DFT-LDA run on ZrTe2 [P-3m1], at 3 GPa finished: volume per atom = 26.7 Å³/atom
GW (G₀W₀@PBE) run on epsilon-InSe [P-6m2], -2.4% equibiaxial strain in (0001) finished: calculated smallest valence-to-conduction band gap at the same k-point = 1.350 eV; vs experimental value: unstrained InSe (P-6m2): band gap = 1.31 eV (4 K, near-band-edge photoluminescence peak)
DFT (PBEsol) run on TaAlO4 [Cmmm], at 6 GPa finished: largest O–ligand distance in the first coordination shell = 1.977 Å, volume strain ε_V = -2.494 %
DFT (PBEsol) run on MoAg [R-3m] finished: volume per atom = 15.8 Å³/atom
DFT (PBEsol) run on Al2CuRu [P4/mmm] finished: average DOS within approximately ±0.2 eV of the Fermi level = 0.301 states/eV per atom, average electron speed at the Fermi level = 6.573 10⁵ m/s
DFT-LDA run on fluorite-type CoSi2 [Fm-3m], -1.5% equibiaxial strain in (001) finished: average DOS within approximately ±0.2 eV of the Fermi level = 0.328 states/eV per atom, average electron speed at the Fermi level = 7.705 10⁵ m/s, E(ε) − E(0) = 4.321 meV/atom, mean in-plane stress σ_∥ (positive = tensile) = -3.745 GPa
DFT (PBEsol) run on Ti2SrPbO6 [P4/mmm] finished: volume per atom = 12.0 Å³/atom
DFT (PBEsol) run on VNaS2 [P-3m1] finished: calculated bandgap energy = 0.00 eV
DFT (PBE) run on TiRuSi4 [R-3m] finished: average DOS within approximately ±0.2 eV of the Fermi level = 0.377 states/eV per atom
DFT (PBE) run on CeMo2CSi2 [P4/mmm], +1.5% biaxial strain in the (110) plane, other dimensions held (remark: doubtful) finished: average DOS within approximately ±0.2 eV of the Fermi level = 0.873 states/eV per atom
HSE06@PBE run on Al3PAs2 [I-4m2], uniaxial [100] strain of +0.75% finished: calculated smallest valence-to-conduction band gap at the same k-point = 2.461 eV
DFT (PBEsol) run on MgSiP2 [Pna21] finished: conduction-band effective mass = 0.54 m_0
EAM (force field) run on FeCo2Au4 [R-3m] finished: compression modulus = 169 GPa
DFT-LDA run on ordered Hf0.5Ti0.5O2 [I-4m2], at 5 GPa finished: volume strain ε_V = -2.388 %
MACE-MPA-0 (machine-learned potential) run on Co3NiZr2 [R-3m] (remark: without LO-TO splitting) finished: highest Γ-point phonon frequency = 294 cm-1
PBE+D3 run on BiSbSe2Cl2 [P21/m] finished: conduction-band effective mass = 0.32 m_0